Computed values

Task: estimate the SCAN result for A15 Cr3Os.
Answer: cell volume per atom 12.0 Å³/atom
Experimentally, Cr3Os (Pm-3n) has a volume of 12.79 Å³/atom (diffraction).

Task: estimate the r²SCAN result for rhombohedral zinc metatitanate (ZnTiO3) (#148).
Answer: cell volume per atom 10.5 Å³/atom

Task: estimate the r2SCAN+D3(BJ) result for triclinic C13H17F2N5O2Pt (#2) (remark: without LO-TO splitting).
Answer: highest optical phonon frequency at Γ 3299 cm-1

Q: What does HSE give for monoclinic Li2Ga2O3Te (#5)?
A: The CBM effective mass is 0.35 m₀.

Q: What does PBEsol+DMFT give for tetragonal MoRh8 (#139) (-3% biaxial strain in (001), no Poisson relaxation)?
A: The theoretical E_gap is 0.00 eV.

Task: estimate the GGA-PBEsol result for monoclinic In3Y4Fe2 (#10).
Answer: ΔEf -0.36 eV/atom

Task: estimate the HSE result for cubic V3Fe (#223).
Answer: electronic DOS in a window of about ±0.2 eV centered on the Fermi energy 0.552 states/eV per atom, Voigt–Reuss–Hill shear modulus 79.63 GPa, Hill-averaged Young's modulus 216.0 GPa, elastic constant C11 453.9 GPa, elastic constant C12 149.3 GPa and elastic constant C44 49.98 GPa

Q: What does HSE give for tetragonal magnesium boronitride (Mg3BN3) (#123) (biaxially strained by +1% in the (001) plane)?
A: The theoretical E_gap is 1.22 eV.

Task: estimate the r²SCAN result for orthorhombic Co4SSe3 (#31).
Answer: crystallographic density Dx 6.701 g cm⁻³, average distance from each atom to its closest neighbor 2.167 Å, unit cell dimension a 6.846 Å, b-axis length 6.043 Å, unit cell dimension c 6.046 Å and average of the 4 shortest interatomic distances from the Co site 2.237 Å

Q: What does r²SCAN give for monoclinic Ge5Si7C4 (#6) (uniaxial strain ∥ [001]: +2%, transverse dimensions constant)?
A: The average distance from each atom to its closest neighbor is 2.088 Å, the minimum first-shell distance around Ge is 2.019 Å and the longest center-to-vertex distance in the Ge coordination polyhedron is 2.414 Å.

Task: estimate the rMS-RPBEl result for monoclinic Cs4RuO4 (#12) (remark: doubtful: it includes the strain energy of another functional's geometry).
Answer: ΔEf -1.01 eV/atom

Task: estimate the rev-vdW-DF2 result for trigonal MoVTe4 (#164) (biaxially strained by +2% in the (0001) plane).
Answer: cell volume per atom 25.8 Å³/atom

Q: What does GGA-PBEsol give for tetragonal CuAuSn (#139)?
A: The cell volume per atom is 17.7 Å³/atom.

Task: estimate the SOGGA result for hexagonal AgZn5 (#189).
Answer: elastic constant C44 62.27 GPa, Hill-averaged Poisson ratio 0.280, longitudinal sound speed in the polycrystalline material 4.662 km/s, shear sound speed (polycrystalline) 2.578 km/s and Debye temperature derived from elastic moduli 354.1 K

Task: estimate the PBEsol+D3 result for tetragonal CaP2S4 (#87) (at the lattice parameters of CaB2S4).
Answer: electronic DOS in a window of about ±0.2 eV centered on the Fermi energy 0.330 states/eV per atom

Task: estimate the GGA-PBEsol result for tetragonal Al7N2P5 (#119) (at the lattice parameters of Ga7N2P5) (remark: doubtful).
Answer: k at 589 nm 0.217